Task: estimate the SevenNet-0 (machine-learned potential) result for Ba6Pt5O15 (#155).
Answer: elastic stiffness coefficient c44 18.81 GPa, Poisson's ratio (Voigt–Reuss–Hill average) 0.346, longitudinal wave speed c_L in a polycrystal 3.809 km s⁻¹, v_t (polycrystal) 1.848 km s⁻¹ and Debye temperature derived from elastic moduli 244.2 K

Q: What does PBEsol+DMFT give for Co2Rh4Ni5 (#2)?
A: The largest long-lived d-shell local moment in the paramagnetic state is 1.077 μ_B, the maximum equal-time d-shell moment is 1.726 μ_B and the quasiparticle mass enhancement is 2.110.

Q: What does HSE give for V2Pt3 (#63)?
A: The theoretical energy band gap is 0.00 eV.

Q: What does SevenNet-l3i5 (machine-learned potential) give for delafossite silver indium oxide?
A: The cell volume per atom is 15.5 A^3/atom.
Experiment gives it a volume of 14.63 Å³/atom (diffraction).

Task: estimate the GGA-PBEsol result for MgMoN2 (P63/mmc).
Answer: lowest photon energy hν with α ≥ 10 μm⁻¹ 2.135 eV, power reflection coefficient at 589 nm 39.78 %, n at 589 nm 4.375, k at 589 nm 0.409, n at 193 nm 2.486 and k at 193 nm 2.063

Q: What does r2SCAN+D3(BJ) give for dehydroxylated pyrophyllite (Al2Si4O11) (P-1)?
A: The ΔH_f is -3.13 eV per atom.

Q: What does rVV10 give for C4H7BrINS2 (Cc) (-4.5% uniaxial strain along [100], other dimensions held)?
A: The orientationally averaged effective hole mass (harmonic average) is 1.946 m₀, the total energy per atom referenced to zero strain is 1.794 meV atom⁻¹ and the uniaxial stress (+ tensile, − compressive) is -0.983 GPa.

Q: What does DFT-LDA give for HfRuGe (#187) (fixed NbRuGe cell)?
A: The electronic density of states near the Fermi level (within about 0.2 eV) is 0.732 states/eV per atom and the Fermi velocity averaged over the Fermi surface is 4.488 10⁵ m/s.

Task: estimate the DFT-LDA result for CoNiInSb (#51) (remark: doubtful).
Answer: ΔH_f -0.12 eV per atom

Task: estimate the HSE result for Sn2BeCd3Se6 (#156).
Answer: conduction-band effective mass 0.68 m₀

Task: estimate the GGA-PBEsol result for Ag3VSSe3 (#160) (remark: without LO-TO splitting).
Answer: ω_max(Γ) 389 cm⁻¹

Task: estimate the mBJ result for Sb2S3 (R-3c).
Answer: lowest photon energy hν with α ≥ 10 μm⁻¹ 2.261 eV, power reflection coefficient at 589 nm 33.35 %, n at 589 nm 3.724, k at 589 nm 0.186, n at 193 nm 1.161 and k at 193 nm 1.584
Measurements on Sb2S3 (Pnma) find a refractive index of 3.308 (at 1550 nm, crystalline state, ellipsometry).

Q: What does GGA-PBEsol give for Nb4Ir3Pt (#10) (P = 2.5 GPa)?
A: The theoretical energy band gap is 0.00 eV.

Q: What does GGA-PBEsol give for lithium peroxide (#225)?
A: The cell volume per atom is 8.0 A^3/atom.
In the lab, LiO (P63/mmc) shows a volume of 8.37 Å³/atom (diffraction).

Q: What does GW (G0W0@r2SCAN) give for C2H10N2OTe3W (#14)?
A: The theoretical lowest direct bandgap is 2.726 eV.

Task: estimate the r²SCAN result for rambergite (manganese sulfide) (P = 4.5 GPa) (remark: not the ground state).
Answer: largest atomic spin magnetic moment 4.204 μ_B
In experiments on MnS (wurtzite, P63mc) at ambient pressure, the ordered moment is 5 μB (for Mn).

Task: estimate the HSE result for lead metastannate (#12) (P = 6 GPa).
Answer: theoretical energy band gap 2.84 eV
In the lab, PbSnO3 (Fd-3m) at ambient pressure shows a band gap of 2.8 eV (powder, UV-vis diffuse reflectance).

Task: estimate the GGA-PBEsol result for Ti3Cu (#221).
Answer: ΔH_f 0.01 eV per atom

Task: estimate the optB88-vdW result for W4CoP (#124).
Answer: theoretical energy band gap 0.00 eV

Task: estimate the r²SCAN result for RbPbCl3 (R-3c).
Answer: theoretical energy band gap 2.89 eV

Q: What does r²SCAN give for B19 TiPd (#51) (under uniaxial strain of -0.5% in the [001] direction)?
A: The cell volume per atom is 15.4 A^3/atom.
When unstrained TiPd (Pm-3m) is measured, the volume is 16.08 Å³/atom (diffraction).

Q: What does GGA-PBEsol give for CdPbTe2 (#123)?
A: The ΔH_f is -0.28 eV per atom.

Task: estimate the HSE12s result for Na2IrBr6 (#225).
Answer: theoretical energy band gap 0.00 eV

Task: estimate the WC result for AgCuIn (#187) (P = 9 GPa).
Answer: electronic density of states near the Fermi level (within about 0.4 eV) 0.212 states/eV per atom

Q: What does r²SCAN give for PdAuAg2Sn6 (#3) (under uniaxial strain of +1.6% in the [100] direction)?
A: The cell length a is 6.057 Å, the cell parameter along the b axis is 6.450 Å, the lattice constant c is 6.675 Å, the density ρ is 8.694 g/cc, the average nearest-neighbor distance is 2.775 Å and the minimum first-shell distance around Sn is 2.725 Å.

Task: estimate the r2SCAN+D3(BJ) result for ordered Ga0.25Al0.75P0.5Sb0.5 (#38) (under uniaxial strain of -3% in the [001] direction).
Answer: orientationally averaged effective hole mass (harmonic average) 0.246 m₀, total energy per atom referenced to zero strain 5.106 meV atom⁻¹ and uniaxial stress (+ tensile, − compressive) -2.171 GPa

Q: What does PET-OMat-S (machine-learned potential) give for Co2Pt2Cu3 (#12)?
A: The ΔH_f is -0.01 eV per atom.

Q: What does GGA-PBEsol give for CuFeCl3Br (P1)?
A: The ΔH_f is -0.69 eV per atom.

Q: What does HSE give for ZnIn4P4Se (#160) (under biaxial strain of +0.8% in the (0001) plane)?
A: The cell volume per atom is 25.5 A^3/atom.

Task: estimate the r²SCAN result for Sc2MoO6 (#121) (fixed Lu2MoO6 cell).
Answer: elastic stiffness coefficient c33 186.2 GPa, elastic stiffness coefficient c44 28.48 GPa, Poisson's ratio (Voigt–Reuss–Hill average) 0.308, longitudinal wave speed c_L in a polycrystal 6.175 km s⁻¹, v_t (polycrystal) 3.251 km s⁻¹ and Debye temperature derived from elastic moduli 453.7 K

Task: estimate the HSE result for Hf3Ti3CoSeS (#174) (under biaxial strain of -0.8% in the (0001) plane).
Answer: electronic density of states near the Fermi level (within about 0.2 eV) 0.393 states/eV per atom, total energy per atom referenced to zero strain 1.574 meV atom⁻¹ and mean in-plane normal stress in the tension-positive convention -2.077 GPa

Q: What does vdW-DF2 give for SrAgAl3Ga3 (#99) (under biaxial strain of -1.5% in the (100) plane)?
A: The electronic density of states near the Fermi level (within about 0.2 eV) is 0.254 states/eV per atom.